formula; symmetry; system; theory; volume [Å³/atom]; measured
orthorhombic TiTaNb2Ru4; Amm2, No. 38; -; MACE-MPA-0 (machine-learned potential); 15.8; -
MgAl2O4; Imma; -; PET-OMat-S (machine-learned potential); 9.6; MgAl2O4 (Fd-3m): volume 9.45 Å³/atom (diffraction)
O3-NaScO2; -; -; PBE; 12.0; volume 11.77 Å³/atom (diffraction)
A15 trivanadium silicide; -; (111) in-plane biaxial strain of -1%; PBE; 13.0; unstrained V3Si (Pm-3n): volume 13.03 Å³/atom (diffraction)
InAlB2P4; R3m; -; PET-MAD-S 1.6 (machine-learned potential); 17.0; -
tetragonal SrCaSn2O6; P4/mmm, No. 123; -; LDA+U; 12.8; -
orthorhombic vanadyl molybdate; Amm2, No. 38; -; PBE; 12.5; VMoO5 (P4/n): volume 13.30 Å³/atom (diffraction)
tetragonal silver indium diselenide; -; -; PET-MAD-S 1.6 (machine-learned potential); 28.0; volume 27.27 Å³/atom (diffraction)
trigonal SrMgCuSb2; P3m1, No. 156; -; RPBE; 29.2; -
rhombohedral Ba2MnSeO6; R-3m, No. 166; -; PBE+U; 14.1; -
monoclinic LiAg3Cl4; C2/m, No. 12; -; MACE-MPA-0 (machine-learned potential); 21.1; -
La2FeAlO6; Fm-3m; -; SevenNet-0 (machine-learned potential); 11.7; -